{"formula": "BeHg3SeTe3", "sg": "Amm2", "case": "at 1 GPa", "xc": "PBEsol", "volume [Å³ per atom]": 29.1}
{"formula": "Ag₂HgSnSTe₃", "sg": "Cm", "case": "under biaxial strain of -0.8% in the (010) plane", "xc": "OFR2", "volume [Å³ per atom]": 30.2}
{"formula": "Fe2Pd9Cu", "sg": "P4/mmm", "xc": "PET-OMat-S (machine-learned potential)", "remark": "without LO-TO splitting", "top optical phonon [cm⁻¹]": 212}
{"formula": "Pb₃SnHf₂O₉", "sg": "P4/mmm", "case": "pressure: 1.5 GPa", "xc": "HSE06", "theoretical band gap [eV]": 3.63}
{"formula": "Nb₅Mo", "sg": "Cmmm", "case": "pressure: 16 GPa", "xc": "r2SCAN", "density of states within about 0.2 eV of the Fermi level [states/eV per atom]": 1.074}
{"formula": "Ta₃FePt", "sg": "Cmme", "case": "in the Ta₃FeNi lattice", "xc": "PBEsol", "net moment [μB per atom]": 0.33}
{"formula": "PbHg₃S₂Se₂", "sg": "Pmm2", "case": "Aem2 configuration", "xc": "HSE06", "volume [Å³ per atom]": 30.0}
{"formula": "Ga₃Al₂As₅", "sg": "I4̄m2", "case": "+3% uniaxial strain parallel to [100]", "xc": "r2SCAN", "mean electron mass [electron masses]": 0.09}
{"formula": "MgHg₂Be₂S₅", "sg": "I4̄m2", "xc": "r2SCAN", "energy of formation [eV per atom]": -0.81}
{"formula": "Ti₃IrPd₂Ge₂Si", "sg": "Amm2", "xc": "r2SCAN", "density [g/cm³]": 8.796, "mean distance to the nearest neighbour [Å]": 2.535, "lattice constant a [Å]": 3.700, "lattice constant b [Å]": 11.37, "lattice constant c [Å]": 6.478, "mean distance from the Ir site to its 4 nearest neighbours [Å]": 2.464}
{"formula": "Sc3Sn", "sg": "Pm-3m", "xc": "LDA", "bulk modulus [GPa]": 76}
{"formula": "IrO3", "sg": "R-3c", "case": "+2% biaxial strain in the (11-20) plane", "xc": "r2SCAN", "density of states within about 0.2 eV of the Fermi level [states/eV per atom]": 0.492, "mean in-plane stress, positive in tension [GPa]": 5.867}
{"formula": "AgCu₅Sn₂", "sg": "Pmm2", "xc": "r2SCAN", "density of states within about 0.2 eV of the Fermi level [states/eV per atom]": 0.239}
{"formula": "Ga₄Al₃P₃Sb₄", "sg": "R3m", "xc": "PBEsol", "volume [Å³ per atom]": 25.1}
{"formula": "AuSnBi", "sg": "F-43m", "xc": "LDA", "remark": "doubtful: it includes the strain energy of another functional's geometry", "energy relative to the I4mm structure [meV/atom]": -62.69}
{"formula": "Ga₄Al₃As₇", "sg": "C2", "case": "C2 ordered phase, 62% dissimilar pairs", "xc": "SevenNet-0+D3(BJ) (machine-learned potential)", "elastic Debye temperature [K]": 299.1}
{"formula": "Mn4Pd8MgInBi2", "sg": "C2/m", "xc": "PBEsol", "volume [Å³ per atom]": 16.3}
{"formula": "TiMnIrRu", "sg": "P4₂/mmc", "xc": "HSE03", "net moment [μB per atom]": 1.04}
{"formula": "NiAs-type MgTe", "sg": "P6₃/mmc", "case": "+2% strain along [112̄0], no Poisson relaxation", "observed": "unstrained MgTe (F-43m): band gap 3.5 eV (quoted in the Experimental column of Table 1)", "xc": "PBEsol", "theoretical smallest direct gap [eV]": 1.739}
{"formula": "In₂Al₆Sb₅As₃", "sg": "P3m1", "xc": "TASK", "median energy of the optical transitions [eV]": 4.878}
{"formula": "PdRu6Sn4", "sg": "P3m1", "case": "at 9 GPa", "xc": "r2SCAN", "density of states within about 0.4 eV of the Fermi level [states/eV per atom]": 0.695, "spin polarisation near the Fermi level [%]": -13.40, "largest spin moment on one atom [μB]": 1.378}
{"formula": "UNCl", "sg": "P4/nmm", "xc": "LDA+U", "net moment [μB per atom]": 0.67}
{"formula": "CGe8Si3", "sg": "P3m1", "xc": "r2SCAN", "theoretical band gap [eV]": 0.00}
{"formula": "Ca₂FeO₃Cl", "sg": "P4/nmm", "case": "ε_biax = +2% in the (001) plane, all other strains zero", "xc": "PBEsol", "net moment [μB per atom]": 0.60}
{"formula": "WRh₃", "sg": "P6₃/mmc", "xc": "LDA", "energy of formation [eV per atom]": -0.30}
{"formula": "Ruddlesden-Popper Sr₂TiO₄", "sg": "I4/mmm", "case": "+3% uniaxial strain parallel to [110]", "observed": "unstrained Sr2TiO4 (I4/mmm): density 4.7 g/cm³; unstrained Sr2TiO4 (K2NiF4 type, I4/mmm): a = 3.88, c = 12.6 Å (X-ray diffraction)", "xc": "PBEsol", "lattice constant a [Å]": 3.922, "lattice constant c [Å]": 12.43, "density [g/cm³]": 4.991, "mean distance to the nearest neighbour [Å]": 2.103, "shortest distance from Sr to its first shell of neighbours [Å]": 2.450, "longest distance from Sr to its first shell of neighbours [Å]": 2.828}
{"formula": "Al₂Zr₂TeSe", "sg": "P4mm", "case": "under biaxial strain of +1% in the (110) plane", "xc": "PBEsol", "reflectance at 589 nm [%]": 59.02, "refractive index at 589 nm": 2.728, "extinction coefficient at 589 nm": 3.568, "refractive index at 193 nm": 1.169, "extinction coefficient at 193 nm": 2.548}
{"formula": "ZrS", "sg": "P6₃/mmc", "observed": "ZrS (P4/nmm): volume 19.88 Å³/atom (diffraction)", "xc": "PET-OMat-S (machine-learned potential)", "volume [Å³ per atom]": 17.7}
{"formula": "La₂YScO₆", "sg": "P6̄m2", "xc": "PBEsol", "hole mass (harmonic mean over directions) [m_e]": 1.534}
{"formula": "CoMn₇", "sg": "Fm3̄m", "xc": "LDA", "remark": "not the ground state; doubtful: it includes the strain energy of another functional's geometry", "energy of formation [eV per atom]": -0.01}
{"formula": "Zr2CoNiBi2", "sg": "P-4m2", "xc": "PBEsol", "lowest optical phonon at the zone centre (negative if imaginary) [cm⁻¹]": 70.11}
{"formula": "La₂FeScSe₆", "sg": "Fm3̄m", "case": "pressure: 1 GPa", "xc": "PBEsol", "net moment [μB per atom]": 0.09}